DFT results

According to r2SCAN0, zircon-type yttrium chromate(V) has a lattice parameter along the a axis of 7.073 angstrom and a lattice parameter c of 6.205 angstrom. Measurements on it find a = 7.089, c = 6.281 Å (zircon, 300 K, powder XRD).

At the PBEsol level, Sc2Al (space group P63/mmc) shows a lattice parameter along the a axis of 4.851 angstrom and a lattice parameter c of 6.088 angstrom. Experiment gives it a = 4.888, c = 6.166 Å (Ni2In type, powder, X-ray diffraction).

According to r²SCAN, cubic cobalt diselenide (space group Pa-3) has a lattice parameter along the a axis of 5.886 angstrom. In the lab, CoSe2 (Pa-3) shows a = 5.857 Å (pyrite).

According to PBE+D3, scheelite-type barium molybdate(VI) (space group I41/a) has a lattice parameter along the a axis of 5.614 angstrom and a lattice parameter c of 12.783 angstrom. Experimentally, BaMoO4 (I41/a) has a = 5.56 Å (powder XRD).

According to PBE0, spodumene (LiAlSi2O6) has a lattice parameter along the a axis of 9.510 angstrom, a unit-cell parameter b of 8.383 angstrom, a lattice parameter c of 5.222 angstrom and an angle β between lattice vectors a and c of 110.52 deg. In experiments on it, a = 9.465, b = 8.393, c = 5.219 Å (single crystal, single-crystal XRD at ambient pressure, on the paper's own axes).

According to vdW-DF3-opt2, weissbergite (TlSbS2) (space group P-1) has a lattice parameter along the a axis of 6.115 angstrom, a unit-cell parameter b of 6.418 angstrom, a lattice parameter c of 11.808 angstrom, a lattice angle α of 103.01 deg, an angle β between lattice vectors a and c of 97.18 deg and a unit cell angle ∠(a, b) of 105.39 deg. Experiment gives it a = 6.123, b = 6.293, c = 11.838 Å (on the paper's own axes).

At the RPBE level, terbium tetraboride (space group P4/mbm) shows a lattice parameter along the a axis of 7.163 angstrom and a lattice parameter c of 4.061 angstrom. Measurements on it find a = 7.118, c = 4.029 Å (tetragonal).

At the B3LYP level, cubic Laves phase ZrMo2 shows a lattice parameter along the a axis of 7.639 angstrom. Measurements on it find a = 7.589 Å (C15 Laves, polycrystal, X-ray diffraction).

At the MS2 level, pyrite-type manganese ditelluride (space group Pa-3) shows a lattice parameter along the a axis of 6.801 angstrom. Experiment gives MnTe2 (Pa-3) a = 6.951 Å (pyrite).

According to SCAN, Ba2BiInSe5 (space group Cmc21) has a lattice parameter along the a axis of 4.338 angstrom, a unit-cell parameter b of 19.297 angstrom and a lattice parameter c of 13.287 angstrom. Measurements on it find a = 4.328, b = 19.117, c = 13.181 Å (293 K, diffraction, on the paper's own axes).

According to B3LYP, pyrite-type NiSe2 (space group Pa-3) has a lattice parameter along the a axis of 6.213 angstrom. Experiment gives it a = 5.96 Å (pyrite).

According to MS2, spinel CuRh2S4 (space group Fd-3m) has a lattice parameter along the a axis of 9.816 angstrom. Measurements on it find a = 9.72 Å (spinel).

According to r2SCAN+D4, NaBrO3 (space group P213) has a lattice parameter along the a axis of 6.633 angstrom. Measurements on it find a = 6.707 Å (303 K, X-ray diffraction).

At the PBE0 level, zinc blende gallium(III) antimonide shows a lattice parameter along the a axis of 6.131 angstrom. In the lab, it shows a = 6.096 Å (zincblende, 298 K).

At the r2SCANh level, CsDyCdSe3 (space group Cmcm) shows a lattice parameter along the a axis of 4.267 angstrom, a unit-cell parameter b of 16.121 angstrom and a lattice parameter c of 11.136 angstrom. In experiments on CsDyCdSe3 (Cmcm), a = 4.242, b = 15.827, c = 11.083 Å (153 K, diffraction, on the paper's own axes).

According to LAK, Ba(IO3)2·H2O (space group C2/c) has a lattice parameter along the a axis of 13.243 angstrom, a unit-cell parameter b of 8.081 angstrom, a lattice parameter c of 9.003 angstrom and an angle β between lattice vectors a and c of 130.68 deg. In the lab, it shows b = 7.981 Å (single crystal, 295 K, single-crystal X-ray diffraction, on the paper's own axes).